Computed values

* ZrS2, sheet, +1.5% uniaxial strain along a shortest lattice vector: SCAN E_vac − E_CBM 5.3 eV
* gamma-GaSe (space group R3m): DFT-r2SCAN (remark: doubtful: it includes the strain energy of another functional's geometry) total energy with respect to the P63mc structure 0.19 meV atom⁻¹
* monoclinic Hf4Zr4C3N5 (space group Cm): vdW-DF-C09 theoretical E_gap 0.0 eV
* hexagonal GeO2 (germanium dioxide) (space group P6422): PET-OMAD-S (machine-learned potential) mean atomic volume 16 A^3/atom [observed: GeO2 (P42/mnm): volume = 9.26 Å³/atom (diffraction)]
* cubic SrTaSbO6 (space group F-43m), on the lattice of CaTaSbO6: DFT-PBE (remark: doubtful) directionally averaged hole effective mass (harmonic mean) 1.526 m₀
* orthorhombic Nb2O5 (niobium pentoxide) (space group Cmmm), +1.6% uniaxial strain along [100], other dimensions held: SevenNet-0 (machine-learned potential) strain energy Es 3.340 meV atom⁻¹, uniaxial tensile stress (negative in compression) 4.578 GPa
* orthorhombic Re3Fe3Pt2 (space group Amm2): DFT-PBE electronic density of states near the Fermi level (within about 0.2 eV) 0.818 states/eV per atom, near-EF spin polarization 39.86 %, largest single-site spin moment (m_max) 1.832 Bohr magnetons
* hexagonal Zr3Si3N8 (space group P-6): DFT-PBEsol mean atomic volume 14 A^3/atom
* tetragonal Ga2AlPAs2 (space group I-4m2): PBEsol+D3(BJ) (remark: doubtful) electron effective mass 0.32 m₀
* LiH (space group Fm-3m), +1% uniaxial strain along [111]: PET-MAD-S 1.6+D3(BJ) (machine-learned potential) mean atomic volume 8 A^3/atom [observed: unstrained LiH (Fm-3m): volume = 8.16 Å³/atom (diffraction)]
* 33R-silicon carbide, +3% uniaxial strain along [11-20], other dimensions held: DFT-r2SCAN (remark: doubtful: the result may have an error that comes from the set-up or the analysis) electron effective mass 0.45 m₀ [observed: unstrained SiC (alpha, wurtzite, P63mc): electron mass = 0.6 m_e (300 K)]
* hexagonal ordered Na0.5Li0.5S (space group P63/mmc), +0.75% biaxial strain in the (0001) plane: DFT-PBE mean atomic volume 20 A^3/atom
* ordered ReSe1.5S0.5, isolated sheet, -0.75% biaxial strain in its plane: DFT-PBE (remark: doubtful) E_vac − E_VBM 5.2 eV
* rhombohedral ordered Ba0.5Sr0.5ZrO3 (space group R3m): rigid-ion Morse (force field) (remark: doubtful) B0 181 GPa
* Sr2OBr2 (space group Cmmm): HSE06@PBE theoretical E_gap 4.7 eV
* wurtzite mercury selenide (space group P63mc): rVV10 ΔEf -0.1 eV atom⁻¹ [observed: HgSe (F-43m): formation enthalpy = -43.3 kJ/mol]